| compound | symmetry | system | method | remark | highest Γ-point phonon frequency [1/cm] | experimental value |
|---|---|---|---|---|---|---|
| wurtzite BP | - | pressure: 5 GPa | WC | without LO-TO splitting | 841 | BP (zinc blende, F-43m) at ambient pressure: highest zone-centre phonon = 794 cm⁻¹ (300 K, Raman scattering) |
| LiPb | P-6m2 | - | DFT-PBEsol | without LO-TO splitting | 347 | - |
| In6SbAs2P3 | P31m | - | DFT-r2SCAN | without LO-TO splitting | 310 | - |
| Na4BN2Cl | No. 123 | - | PET-OMat-S (machine-learned potential) | without LO-TO splitting | 1604 | - |
| InTe | No. 225 | pressure: 1 GPa | PBE+D3(BJ) | without LO-TO splitting | 97 | - |
| Ag7InO4 | No. 12 | - | MACE-MPA-0 (machine-learned potential) | without LO-TO splitting | 497 | - |
| Hg3Se2Te | P63mc | - | Stillinger-Weber (force field) | without LO-TO splitting | 210 | - |
| SnNiCu2 | No. 216 | - | PET-OMat-S (machine-learned potential) | without LO-TO splitting | 200 | - |
| B2 RhY | No. 221 | pressure: 2 GPa | DFT-r2SCAN | without LO-TO splitting | 151 | - |
| LiAsZr2O6 | No. 123 | - | MACE-MPA-0 (machine-learned potential) | without LO-TO splitting | 775 | - |
| γ-GaSe | No. 160 | (0001)-plane biaxial strain: -2% | SevenNet-0+D3(BJ) (machine-learned potential) | without LO-TO splitting | 298 | unstrained GaSe (γ, R3m): highest zone-centre phonon = 307.4 cm⁻¹ (single crystal, 298 K, A1 mode, Raman scattering) |
| Nb4CN3 | No. 25 | - | PET-MAD-S 1.6 (machine-learned potential) | without LO-TO splitting | 710 | - |